Simulation summary

| Formula | Symmetry | Case | Method | Remark | Result | lab value |
|---|---|---|---|---|---|---|
| strontium titanium trioxide (SrTiO₃) | Imma, no. 74 | - | rigid-ion Morse (force field) | doubtful | cell volume per atom 12.1 Å3/atom | SrTiO3 (Pm-3m): volume = 11.91 Å³/atom (diffraction) |
| Sc₃Ge₂Cl | P3̄m1, no. 164 | - | PET-OMAD-S (machine-learned potential) | - | G_VRH 24.51 GPa; Hill Young's modulus EH 62.88 GPa; elastic modulus C11 81.38 GPa; elastic modulus C12 39.33 GPa; elastic modulus C13 28.47 GPa; elastic modulus C33 79.34 GPa | - |
| GdPtBi | P42/mmc | - | LDA (VWN) | doubtful | electronic DOS in a window of about ±0.2 eV centered on the Fermi energy 0.856 states/eV per atom; spin polarization around the Fermi energy -35.56 % | - |
| Ca₂MgH₄Sb₂O₁₀ | P1̄, no. 2 | - | LDA | - | electron effective mass 0.45 m_0 | - |
| Sr2N | R-3m | - | r2SCAN+D3(BJ) | doubtful: it includes the strain energy of another functional's geometry | formation energy from the elements -0.75 eV per atom | - |
| WMoTe₄ | P2₁/m, no. 11 | uniaxial strain ∥ [010]: -3.6%, transverse dimensions constant | r2SCAN+D3(BJ) | - | electronic DOS in a window of about ±0.4 eV centered on the Fermi energy 0.270 states/eV per atom; total energy per atom referenced to zero strain 13.26 meV per atom; uniaxial stress σ (positive in tension) -4.438 GPa | - |
| NbSSe | - | 2D sheet | PBEsol | doubtful | work function 5.68 eV | - |
| ThAl₂C | R3̄m, no. 166 | - | MACE-MPA-0 (machine-learned potential) | - | formation energy from the elements 0.09 eV per atom | - |
| cobalt monoaluminide (CoAl) | P2₁3, no. 198 | uniaxial strain ∥ [001]: +1% | SevenNet-l3i5 (machine-learned potential) | - | cell volume per atom 12.3 Å3/atom | - |
| PdNi₃Ge₂Si₂ | Pm, no. 6 | - | AM05 | - | theoretical band-gap energy 0.00 eV | - |
| Y₂HfGeO₇ | Cm, no. 8 | - | HSE06@PBE | - | theoretical direct band gap 6.123 eV | - |
| CuPt-ordered Ga₂AsSb | R3m, no. 160 | biaxially strained by -2.25% in the (0001) plane, cell otherwise fixed | r2SCAN | - | ⟨dNN⟩ 2.476 angstrom; shortest center-to-vertex distance in the Ga coordination polyhedron 2.433 angstrom; maximum distance from Ga to its first-shell neighbors 2.632 angstrom | - |
| Li₃Al₂ | R3̄m, no. 166 | (0001)-plane biaxial strain: +1% | PET-MAD-S 1.6 (machine-learned potential) | - | total energy per atom referenced to zero strain 1.282 meV per atom; ⟨σ∥⟩ (tension positive) 1.222 GPa | - |
| NiTi₂ | Fm3̄m, no. 225 | - | PBE | doubtful | mean carrier speed at the Fermi energy 1.959 10⁵ m/s | - |
| indium(II) sulfide (InS) | - | 2D sheet | HSE06@PBE | - | theoretical direct band gap 2.858 eV | - |
| AgCuCoSn | F4̄3m, no. 216 | under 7.5 GPa pressure | PBEsol | doubtful | highest spin magnetic moment among all atomic sites 0.000 μ_B | - |
| LuTaO4 | P-4m2 | at 20 GPa | PBE | - | dilatation ΔV/V -8.876 % | - |
| Hf₂WMoN₄ | C2/m, no. 12 | under 4.5 GPa pressure | PBE | - | electronic DOS in a window of about ±0.2 eV centered on the Fermi energy 0.245 states/eV per atom | - |
| CuInP2Se6 | P-31c | +0.75% biaxial strain in the (0001) plane | PBE+D3(BJ) | doubtful: the gap is so narrow that the bands may be crossed or inverted | theoretical direct band gap 0.132 eV | - |
| half-Heusler MnPtSn | F4̄3m, no. 216 | - | PET-OMat-S (machine-learned potential) | - | lowest zone-center optical phonon frequency (negative if imaginary) 159.2 cm⁻¹ | - |
| B27 titanium monosilicide | - | (001)-plane biaxial strain: +2% | PBEsol | - | lattice constant a 6.584 angstrom; cell length b 3.694 angstrom; lattice parameter c 4.915 angstrom; mass per unit volume 4.221 g/cc; ⟨dNN⟩ 2.481 angstrom; shortest center-to-vertex distance in the Si coordination polyhedron 2.417 angstrom | TiSi (Pnma): a = 6.55, b = 3.64, c = 4.99 Å (published cell of synthetic TiSi, on the paper's own axes); unstrained TiSi (Pnma): density = 4.21 g/cm³ (X-ray) |
| AuGaTe₂ | P6̄m2, no. 187 | - | LDA | - | cell volume per atom 30.6 Å3/atom | - |
| RuCoAl₂ | P4/mmm, no. 123 | strained +2.25% in shear between [110] and [001] | r2SCAN | without LO-TO splitting | maximum zone-center phonon frequency (no LO-TO splitting) 395 cm⁻¹ | - |
| HfZrN2 | Pmma | - | PBE | - | electronic DOS in a window of about ±0.2 eV centered on the Fermi energy 0.273 states/eV per atom | - |